GGA-PBE run on BaAl2ZrO6 (space group R32) finished: mean atomic volume = 11.2 A^3/atom
PET-OMAD-S (machine-learned potential) run on beta-Ga2O3 (space group C2/m) finished: mean atomic volume = 10.6 A^3/atom [experimental value: volume 10.44 Å³/atom (273 K, diffraction)]
EAM (force field) run on Pt2AgCu (space group Fm-3m) finished: mean atomic volume = 14.4 A^3/atom
rigid-ion Morse (force field) run on Sr3ZrTi2O9 (space group P-3m1), ε_biax = -1.5% in the (11-20) plane finished: mean atomic volume = 12.6 A^3/atom
r2SCAN meta-GGA run on IrCu2Al (space group R3m), external pressure of 2.5 GPa finished: mean atomic volume = 12.6 A^3/atom
PW91 run on SnGeSi6 (space group P-42m), +1.5% uniaxial strain along [110] finished: mean atomic volume = 22.7 A^3/atom
GGA-PBE run on K2NiF4-type K2MnF4 finished: mean atomic volume = 17.1 A^3/atom
DFT-LDA run on In7P2As5 (space group R3m) finished: mean atomic volume = 26.8 A^3/atom
DFT-LDA run on TiN, ε_biax = -1.5% in the (001) plane finished: mean atomic volume = 8.9 A^3/atom [experimental value: unstrained TiN (Fm-3m): volume 9.49 Å³/atom (diffraction)]
rev-vdW-DF2 run on SnReS4 (space group P2/m) finished: mean atomic volume = 20.1 A^3/atom
r2SCAN meta-GGA run on Th2SbN2 (space group I4/mmm), external pressure of 2 GPa finished: mean atomic volume = 22.2 A^3/atom [experimental value: Th2SbN2 (I4/mmm) at ambient pressure: volume 22.25 Å³/atom (diffraction)]
SevenNet-0+D3(BJ) (machine-learned potential) run on ordered Ga0.5Al0.5N (space group Cm) finished: mean atomic volume = 11.0 A^3/atom
PET-MAD-S 1.6 (machine-learned potential) run on ordered Sn0.5Ge0.5Se0.125Te0.875 (space group Cm) finished: mean atomic volume = 30.4 A^3/atom
PET-OMat-S (machine-learned potential) run on TiSi2 (space group Fm-3m) finished: mean atomic volume = 17.4 A^3/atom [experimental value: TiSi2 (Fddd): volume 14.14 Å³/atom (diffraction)]
MACE-MPA-0 (machine-learned potential) run on YSmCuO4 (space group I4mm) finished: mean atomic volume = 13.1 A^3/atom
RPBE+D3 run on wurtzite GaP (space group P63mc) finished: mean atomic volume = 21.1 A^3/atom [experimental value: GaP (F-43m): volume 20.24 Å³/atom (diffraction)]